First-principles data

| compound | symmetry | case | method | volume per atom [Å³ per atom] | measured |
|---|---|---|---|---|---|
| Fe5Ni | Cmmm | uniaxial [100] strain of -1% | DFT-PBEsol | 10.8 | - |
| TiNbMo2 | Imm2 | uniaxial [100] strain of +1.6% | DFT-PBE | 16.5 | - |
| chalcopyrite lithium indium telluride | - | - | DFT-r2SCAN | 33.3 | - |
| Pb2SiC2 | R3m | - | DFT-PBEsol | 18.6 | - |
| KLiTi4O8 | F-43m | - | MACE-MPA-0 (machine-learned potential) | 12.1 | - |
| CsCl-type ruthenium monosilicide | Pm-3m | - | DFT-r2SCAN | 12.4 | - |
| ZrTi2PdSi4 | Pm | uniaxial [010] strain of -3% | DFT-PBEsol | 15.4 | - |
| TaNbO5 | C2/m | - | SevenNet-l3i5 (machine-learned potential) | 14.3 | - |
| MgSnS3 | R3m | - | rev-vdW-DF2 | 21.4 | - |
| SrScSn2Si2 | Amm2 | (001)-plane biaxial strain: -1.5% | DFT-PBEsol | 22.4 | - |
| Cu2AlGaS4 | P-3m1 | - | SevenNet-0 (machine-learned potential) | 19.4 | - |
| CSi7 | P3m1 | - | DFT (LDA) | 17.3 | - |
| HfZrS4 | Pc | - | MACE-MPA-0 (machine-learned potential) | 20.2 | - |
| MoAg | Cmmm | - | RPBE | 16.9 | - |
| face-centered cubic cobalt | - | - | MACE-MPA-0 (machine-learned potential) | 10.9 | volume = 11.13 Å³/atom (diffraction) |
| GeSi3O8 | Cmmm | +3% biaxial strain in the (010) plane | PET-MAD-S 1.6 (machine-learned potential) | 8.6 | - |